We ran GFN1-xTB (tight binding) on WZ GaAs and found that its mean atomic volume is 24 Å^3/atom. Measurements on GaAs (F-43m) find a volume of 22.59 Å³/atom (diffraction). We ran MEAM (force field) on Co₂Ni₂Al₃ in R3̄m (+1.2% biaxial strain in the (0001) plane) and found that its mean atomic volume is 13 Å^3/atom. When Ba2SnGeF12 in C2/m is calculated with PET-MAD-S 1.6 (machine-learned potential), the mean atomic volume is 14 Å^3/atom. We ran DFT-PBEsol on PtHgSeTe in P4/mmm and found that its mean atomic volume is 22 Å^3/atom. When Pt₆GeSi₂ in P6̄ is calculated with DFT-PBEsol, the mean atomic volume is 15 Å^3/atom. We ran revTPSS on rutile TiO₂ in P4₂/mnm and found that its mean atomic volume is 11 Å^3/atom. In the lab, it shows a volume of 10.41 Å³/atom (diffraction). When Zr₃Si₃Sb₈ in P6̄ is calculated with DFT-PBEsol, the mean atomic volume is 23 Å^3/atom. When Sr₂TiNbO₆ in P4/mmm is calculated with PW91, the mean atomic volume is 13 Å^3/atom. We ran Stillinger-Weber (force field) on Hg3Zn2SeTe4 in R3m (-0.5% biaxial strain in the (0001) plane) and found that its mean atomic volume is 30 Å^3/atom. We ran DFT-PBEsol on TiRuO₄ in Pmn2₁ (-0.75% uniaxial strain along [001]) and found that its mean atomic volume is 10 Å^3/atom. When ZnWO₄ in P2/c (+2% biaxial strain in the (100) plane) is calculated with PET-OMat-S+D3(BJ) (machine-learned potential), the mean atomic volume is 12 Å^3/atom. Measurements on unstrained ZnWO4 (P2/c) find a volume of 11.07 Å³/atom (293 K, diffraction). When Lu2TaNbO8 in C222 (at 3 GPa) is calculated with DFT-PBE, the mean atomic volume is 14 Å^3/atom. We ran DFT (LDA) on Sn₄Ge₃Si₅ in Cm and found that its mean atomic volume is 27 Å^3/atom. We ran PET-MAD-S 1.6 (machine-learned potential) on Ag2CuSn in P21/m (+1% biaxial strain in the (001) plane) and found that its mean atomic volume is 17 Å^3/atom. When AgCu₅Sn₂ in Pm (+1% biaxial strain in the (010) plane) is calculated with DFT-PBEsol, the mean atomic volume is 15 Å^3/atom. We ran DFT-PBEsol on Ir2Pb2O7 in Fd-3m (-1% biaxial strain in the (111) plane) and found that its mean atomic volume is 12 Å^3/atom. When Cd2Ge in Fm-3m is calculated with DFT-PBEsol, the mean atomic volume is 23 Å^3/atom. When ZrW3TiC5 in R3m (at 3 GPa) is calculated with DFT-PBEsol, the mean atomic volume is 11 Å^3/atom. We ran SevenNet-0 (machine-learned potential) on CdFeSe₂ in Cm (remark: doubtful) and found that its mean atomic volume is 26 Å^3/atom. We ran DFT-PBEsol on Cr₃Si in Fm3̄m and found that its mean atomic volume is 11 Å^3/atom. As measured, Cr3Si (Pm-3n) has a volume of 11.81 Å³/atom (diffraction). We ran DFT-r2SCAN on YAH (YAlO₃) and found that its mean atomic volume is 12 Å^3/atom. Measurements on YAlO3 (P63/mmc) find a volume of 12.34 Å³/atom (diffraction). When BaSrHfZrO₆ in P2/m (at 2 GPa) is calculated with DFT-PBE, the mean atomic volume is 14 Å^3/atom. When CdMnSe₂ in R3̄m is calculated with DFT-PBE, the mean atomic volume is 22 Å^3/atom. When Na₂MgVF₈ in I4̄ is calculated with PBE+U, the mean atomic volume is 13 Å^3/atom.